[MACE-MPA-0 (machine-learned potential)] Ti2Ta2Ru5Al (Amm2, No. 38), uniaxial [001] strain of -2%: energy relative to the unstrained cell = 4.789 meV/atom, uniaxial stress, positive in tension = -5.128 GPa
[r²SCAN] alpha′-Ag3In (Pm-3m) (remark: without LO-TO splitting): highest zone-center phonon = 147 cm⁻¹
[GGA-PBE] WMo2N3 (P-6m2, No. 187) (remark: doubtful: it includes the strain energy of another functional's geometry): formation energy = -0.25 eV per atom
[GGA-PBE] L21 Ni2MnSn: formation energy = -0.18 eV per atom; vs experiment: formation enthalpy -119 kJ/mol, or -0.308 eV per atom (give or take 0.03, by high-temperature direct reaction calorimetry)
[PET-MAD-S 1.6+D3(BJ) (machine-learned potential)] PbSrF2I2 (R-3m): lowest optical phonon at the zone centre (negative if imaginary) = 11.94 cm⁻¹
[WC] ScInN2 (P4/nmm, No. 129) (remark: doubtful: it includes the strain energy of another functional's geometry): formation energy = -0.94 eV per atom
[PET-OMat-S (machine-learned potential)] Mo3CrN4 (C2/m, No. 12): volume = 9.7 Å³ per atom
[GGA-PBE] Ta2Ni3Si (P63/mmc): magnetic moment = 0.00 μB per atom